First-principles data

DFT (PBE) gives the AuITe (001) surface (P21/c, No. 14) (10.7 Å slab) a VBM depth below vacuum of 5.7 eV.
As measured, Bi2O2Se (I4/mmm) has an ionisation energy of 5.1 eV (n-type, valence band level). DFT (PBE) gives the Bi2O2Se (101) surface (I4/mmm, No. 139) (11.0 Å slab) a VBM depth below vacuum of 4.5 eV.
HSE06@PBE predicts that the tetragonal GeO2 (100) surface (8.9 Å slab) has a VBM depth below vacuum of 9.8 eV.
When BiI3 (R-3) is measured, the ionisation energy is 6 eV (film, ultraviolet photoelectron spectroscopy). HSE06@PBE gives a two-dimensional (2D) nanosheet of rhombohedral BiI3 (layer number N = 1) a VBM depth below vacuum of 7.0 eV.
HSE06 hybrid DFT predicts that a sheet of Ge4H (with F for the outermost H) has a VBM depth below vacuum of 7.5 eV.
DFT (PBEsol) gives the Ga2InSb3 (11-20) surface (P3m1, No. 156) (8.8 Å slab) a VBM depth below vacuum of 4.6 eV.
PBE+D3(BJ) gives a two-dimensional (2D) nanosheet of SSeW (P-3m1, No. 164) (3 monolayers) (remark: doubtful) a VBM depth below vacuum of 5.0 eV.
DFT-LDA gives a two-dimensional (2D) nanosheet of B2CSe (remark: doubtful) a VBM depth below vacuum of 4.6 eV.